First-principles data

Cd(OH)F (P-3m1) was studied in G0W0 with spin-orbit coupling, where its theoretical E_gap equals 4.88 eV.
MgAl3As3Te (P3m1) was studied in r2SCAN+rVV10, where its theoretical E_gap equals 0.94 eV.
Within r2SCAN+rVV10, MgF2 (P-3m1) is found to have a theoretical E_gap of 7.78 eV. Measurements on MgF2 (P42/mnm) find a band gap of 12.4 eV (reflectance).
LaGaN (Cmcm) was studied in r2SCAN+rVV10, where its theoretical E_gap equals 0.00 eV.
MgMoO4 (P-1) was studied in HSE06, where its theoretical E_gap equals 5.57 eV. Experiment gives MgMoO4 (C2/m) an optical gap of 4.97 eV (the energy at which the edge's Urbach tails converge, from 100 to 500 K, by optical absorption, on a single crystal).
Within r2SCAN+rVV10, Na2Y3AgTe6 (C2/m) is found to have a theoretical E_gap of 1.38 eV.
RaCaSiO4 (Pnma) was studied in HSE06, where its theoretical E_gap equals 5.53 eV.
NaSr4SnSe2S2 (P-42m) was studied in HSE06, where its theoretical E_gap equals 0.00 eV.
(H3O)3(N2O5)(NO3)3 (P1) was studied in HSE06, where its theoretical E_gap equals 5.05 eV.
Within r2SCAN+rVV10, Rb4MgO3 (P-1) is found to have a theoretical E_gap of 1.73 eV.
Ni3MnO4 (I4/mmm) was studied in r2SCANh, where its theoretical E_gap equals 2.17 eV.
Within r2SCAN, B2Se3 (Cc) is found to have a theoretical E_gap of 1.53 eV.
Within HSE06, LaCeLuPN5 (Fmmm) is found to have a theoretical E_gap of 1.82 eV.
In2(CN2)3 (C2) was studied in r2SCAN, where its theoretical E_gap equals 1.41 eV.
Ba2Ti3O8 (Cmmm) was studied in r2SCAN, where its theoretical E_gap equals 1.88 eV.
Pd2CuGa (P4/mmm) was studied in r2SCAN, where its theoretical E_gap equals 0.00 eV.